First-principles data

Calculations on a sulfur-for-phosphorus substitution in tetragonal Ni₄CaAsP₂ (P4/mmm) (1 out of 8) with DFT (r2SCAN) yield a substitutional energy of 0.3 eV.
With DFT (r2SCAN), we obtain for monoclinic Al₆CuNiPt₂ (0 1 0) (Cm) (t_film = 8.3 Å) (remark: doubtful) a density of electronic states g(E) within roughly 0.2 eV on either side of the Fermi level of 0.359 states/eV per atom.
Calculations on monoclinic Sn₂AuPd₈ (0 0 1) (C2/m) (t_film = 12.1 Å) with hybrid DFT (HSE06) (remark: doubtful: it includes the strain energy of another functional's geometry) yield an E_surf of 1.3 J/m².
Calculations on a strontium-for-hafnium substitution in hexagonal Hf₂S (P6₃/mmc) (1 out of 16) with DFT (LDA) (remark: doubtful: it includes the strain energy of another functional's geometry) yield a substitutional energy of 2.1 eV.
Calculations on neutral selenium on the boron site in triclinic K₂B₂Se₇ (P1̄) (44-atom supercell) with DFT (r2SCAN) yield an average outward breathing displacement of the defect's nearest neighbours of 0.553 Å and a largest host-atom relaxation distance of 0.820 Å.
Calculations on GdMnO3 (Pnma) with PET-OMat-S (machine-learned potential) (remark: not the ground state) yield a V/N of 12 Å³ per atom. As measured, GdMnO3 (Pnma) has a volume of 11.59 Å³/atom (diffraction).
Calculations on a bismuth-for-tin substitution in tetragonal Sn₂Ba₃O₇ (I4/mmm) (1 out of 4) with DFT (PBEsol) (remark: doubtful) yield a computed widest band gap in the vicinity of the Fermi level of 0.790 eV.
Calculations on a neutral selenium vacancy defect (next to 3 Hg and 1 Zn) in trigonal ZnHg₂Se₃ (P3m1) (24-atom supercell) with hybrid DFT (HSE06) yield a computed widest band gap in the vicinity of the Fermi level of 0.729 eV and a computed occupied-unoccupied gap of 0.729 eV.
Calculations on orthorhombic Tl₂ZnMgCs₂F₈ (Amm2) with rVV10 yield a computed energy gap of 4.0 eV.
Calculations on rhombohedral Ga₄NiPd₂Ca (R3̄m) with DFT (PBEsol) yield an a of 4.173 Å, a c lattice constant of 26.50 Å, a density ρ of 7.359 g/cm³, a mean nearest-neighbour distance of 2.595 Å and a closest atom–atom distance of 2.518 Å.
With hybrid DFT (HSE06), we obtain for orthorhombic Al₂PdTi₃ (Cmmm) (remark: doubtful: it includes the strain energy of another functional's geometry) an enthalpy of formation of -0.5 eV atom⁻¹.
Calculations on a neutral antimony vacancy defect (4-fold site) in tetragonal Cu₂BaSb₂ (P4/nmm) (pure-element reservoirs, 30-atom supercell) with DFT (r2SCAN) yield a ΔEf of 0.8 eV.